Formula & Space group & Case & measured & Method & Remark & Result \\
\hline
tetragonal Sr$_2$Sc$_7$Hf$_2$In$_3$C$_3$O$_2$ & P4mm & - & - & PBEsol & - & D$_{calc}$ 5.84 g/cc; energy relative to competing phases 86 meV/atom; density of states at the Fermi energy 0.36 per eV per atom \\
PdPt2Ag12Au21 & P-3m1 & - & - & r²SCAN & - & formation enthalpy 0.0 eV atom⁻¹ \\
cubic BaSrAlTaO$_6$ & F$\bar{4}$3m & (210) surface & - & r²SCAN & - & γ$_{surf}$ 1.4 J/m2 \\
CsGaSe$_2$-mC16 & C2/c & (010) surface & - & r2SCAN+rVV10 & - & γ$_{surf}$ 0.2 J/m2 \\
tetragonal Ta$_2$O$_3$ & P4/mmm & - & - & r²SCAN & - & magnetic moment 0.0 μB/atom \\
CuInGaO4 & P21/m & - & - & r²SCAN & - & formation enthalpy -1.6 eV atom⁻¹ \\
hexagonal HoIrIn & P$\bar{6}$2m & - & - & r²SCAN & - & elastic shear modulus 39 GPa; tensile modulus 105 GPa \\
orthorhombic ZnBe$_4$S$_5$ & Cmc2$_1$ & - & - & r²SCAN & no self-trapped carrier was found & E$_{ST}$(h⁺) 0.00 eV \\
Sc6Ni13Pt3Si7 & R3m & - & - & r²SCAN & - & elastic shear modulus 82 GPa; tensile modulus 212 GPa \\
Bi3In3Se8 & R-3m & - & - & r2SCAN+rVV10 & - & elastic shear modulus 9 GPa; tensile modulus 25 GPa \\
orthorhombic InAl$_3$Sb$_4$ & Pmm2 & - & - & r2SCAN+rVV10 & - & volume per atom 30 Å^3/atom \\
orthorhombic NaMn$_2$FeO$_6$ & Pnma & - & - & r2SCAN+U & - & maximum on-site magnetic moment 3.94 μ_B; magnetization 0.12 T; energy of the lowest non-ferromagnetic order relative to the ferromagnetic state -42 meV per magnetic atom \\
hexagonal LiTaO$_2$ & P$\bar{6}$m2 & - & - & HSE06 & - & theoretical energy band gap 2.6 eV \\
cubic TmIr & Pm$\bar{3}$m & no spin & - & r²SCAN & - & bulk elastic modulus 157 GPa \\
Ca6SnO8 & Fm-3m & - & - & DD-r2SCANH with spin-orbit coupling & - & theoretical energy band gap 6.4 eV \\
IrTaO4 & C2/c & - & - & HSE06 & - & formation enthalpy -2.0 eV atom⁻¹ \\
triclinic GdY$_7$Si$_8$O$_{28}$ & P1 & - & - & r²SCAN & - & bulk elastic modulus 115 GPa \\
orthorhombic CsLa$_2$AgTe$_4$ & Cmcm & - & - & HSE06 & - & theoretical min. direct gap 1.69 eV; theoretical band-gap energy (incl. SOC) 1.33 eV \\
rhombohedral P$_2$Te$_3$O$_{14}$ & R$\bar{3}$m & - & - & HSE06 & - & theoretical min. direct gap 2.70 eV \\
trigonal Fe$_2$Rh$_3$Zn & P$\bar{3}$m1 & (10$\bar{1}$3) surface & - & r²SCAN & - & vacuum work function 4.6 eV \\
monoclinic KBa$_{15}$NpW$_7$O$_{40}$ & Cm & - & - & HSE06 & - & volume per atom 16 Å^3/atom \\
Fe2AlB2 & Pbam & - & Fe2AlB2 (Cmmm): bulk modulus 162.4 GPa (298 K, mechanical resonance) & r²SCAN & - & bulk elastic modulus 242 GPa \\
cubic TiMnOs$_2$ & Fm$\bar{3}$m & - & - & r²SCAN & - & volume per atom 14 Å^3/atom \\
Cs2La6Te9 & P63/mcm & - & - & r2SCAN+rVV10 & - & elastic shear modulus 14 GPa; tensile modulus 36 GPa \\
NaNi2Te3 & P63/mmc & - & - & r²SCAN & - & volume per atom 23 Å^3/atom \\
orthorhombic Cu$_5$Au$_4$Si & Cmmm & (010) surface, slab: large & - & BEEF-vdW, on RPBE's structures & - & BEEF-vdW hydrogen adsorption energy E$_{ads}$ 0.27 eV; BEEF-vdW oxygen adsorption energy E$_{ads}$ 2.39 eV; ΔE_H* − ΔE_O* from BEEF-vdW -2.12 eV \\
tetragonal strontium thioindate & I422 & - & - & r2SCAN+rVV10 & - & bulk elastic modulus 38 GPa \\
hexagonal Ru$_3$Ir & P6$_3$/mmc & (10$\bar{1}$1) surface & - & r²SCAN & - & γ$_{surf}$ 3.3 J/m2 \\
cerium brannerite (CeTi$_2$O$_6$) & - & - & CeTi2O6 (C2/c): volume 12.28 Å³/atom (diffraction) & r2SCAN+U & - & volume per atom 12 Å^3/atom \\
tetragonal Hf$_6$Ge$_7$Se$_7$ & I4/mmm & - & - & r²SCAN & - & formation enthalpy -0.9 eV atom⁻¹ \\
triclinic CuNbO$_3$ & P$\bar{1}$ & - & - & r²SCAN & - & elastic shear modulus 24 GPa; tensile modulus 66 GPa \\
orthorhombic MgBe$_3$Po$_2$Te$_2$ & Pmm2 & - & - & r2SCAN+rVV10 & - & elastic shear modulus 26 GPa; tensile modulus 68 GPa \\